DFT results

In₂AlGaTe₄ in P3m1, trigonal was studied in PBEsol0, where its theoretical largest energy gap near the Fermi level equals 1.829 eV and its theoretical HOMO-LUMO gap equals 1.829 eV.

The neutral Va_{Mo} defect in MoPO₅ in P4/n, tetragonal (28-atom cell) was studied in r²SCAN (remark: doubtful), where its theoretical largest energy gap near the Fermi level equals 0.744 eV.

The neutral Liᵢ defect in Sc₂GaAlO₆ in R3, rhombohedral (40-atom cell) was studied in vdW-DF2, where its theoretical largest energy gap near the Fermi level equals 3.521 eV and its theoretical HOMO-LUMO gap equals 0.074 eV.

B20 RuGe in P2₁3, cubic was studied in HSE06@PBE (remark: doubtful: the k-points may have missed a band edge, or a crossing of bands), where its theoretical largest energy gap near the Fermi level equals 0.634 eV and its theoretical HOMO-LUMO gap equals 0.634 eV. Measurements on RuGe (P213) find a band gap of 0.15 eV (B20 cubic, ceramic, electrical resistivity).

Within LDA (VWN), the Co_{Al} defect in HgAl₂S₄ in Fd3̄m, cubic (25% Co) is found to have a theoretical largest energy gap near the Fermi level of 0.535 eV and a theoretical HOMO-LUMO gap of 0.535 eV.

The S_{Br} defect in Li₃Cl₂Br in C2/m, monoclinic (1 in 5) was studied in optB88-vdW, where its theoretical largest energy gap near the Fermi level equals 4.620 eV and its theoretical HOMO-LUMO gap equals 0.618 eV.

The Bi_{Ge} defect (site 1 of 5) in ordered Ge₂.₅Si₀.₅N₄ in Pm, monoclinic (1 in 10) was studied in DFT-LDA, where its theoretical largest energy gap near the Fermi level equals 0.672 eV and its theoretical HOMO-LUMO gap equals 0.000 eV.

Within HSE06@PBE, rutile GeO2 in P42/mnm (under -2% of biaxial strain in the (001) plane) is found to have a theoretical largest energy gap near the Fermi level of 3.657 eV and a theoretical HOMO-LUMO gap of 3.657 eV. In experiments on unstrained GeO2 (rutile, P42/mnm), the band gap is 4.68 eV (10 K, optical absorption).

The neutral Va_{O} defect (next to 2 Al and 1 Sc) in ScAl₃O₆ in Cm, monoclinic (30-atom cell) was studied in r²SCAN, where its theoretical largest energy gap near the Fermi level equals 2.181 eV and its theoretical HOMO-LUMO gap equals 2.071 eV.

The Cd_{Ga} defect (site 1 of 2) in In₂Ga₂P₃As in Pm, monoclinic (25% Cd) was studied in GGA-PBE, where its theoretical largest energy gap near the Fermi level equals 0.297 eV and its theoretical HOMO-LUMO gap equals 0.000 eV.

ordered Mg₀.₅Zn₀.₅O in R3̄m, rhombohedral was studied in revTPSS, where its theoretical largest energy gap near the Fermi level equals 2.620 eV and its theoretical HOMO-LUMO gap equals 2.620 eV. Measurements on Mg0.5Zn0.5O (alloy, P63mc) find a band gap of 4.5 eV (film).

The neutral Va_{S} defect (next to 6 Mg) in ordered Mg₀.₈Zn₀.₂S in C2/m, monoclinic (30-atom cell) was studied in HSE06@PBE, where its theoretical largest energy gap near the Fermi level equals 1.494 eV and its theoretical HOMO-LUMO gap equals 1.125 eV.

Ga₂CS in P3m1, trigonal (under +2% of biaxial strain in the (0001) plane (on the ordered crystal's own axes)) was studied in B3LYP, where its theoretical largest energy gap near the Fermi level equals 2.340 eV and its theoretical HOMO-LUMO gap equals 2.340 eV.

The S_{N} defect (site 3 of 6) in ordered In₀.₅Ga₀.₅N in P3m1, trigonal (1 in 18) was studied in GGA-PBE, where its theoretical largest energy gap near the Fermi level equals 0.225 eV and its theoretical HOMO-LUMO gap equals 0.000 eV. As measured, In0.5Ga0.5N (alloy, wurtzite, P63mc) has a band gap of 1.75 eV (film, 295 K, optical absorption).

γ-Sn₃N₄ was studied in HSE, where its theoretical largest energy gap near the Fermi level equals 1.319 eV and its theoretical HOMO-LUMO gap equals 1.319 eV. Experiment gives it a band gap of 1.6 eV (γ, spinel, direct, approximate).

The neutral Va_{S} defect (site 1 of 3) in ordered MoS₀.₇₅Se₁.₂₅ in P3m1, trigonal (36-atom cell) was studied in HSEsol, where its theoretical largest energy gap near the Fermi level equals 0.294 eV and its theoretical HOMO-LUMO gap equals 0.294 eV.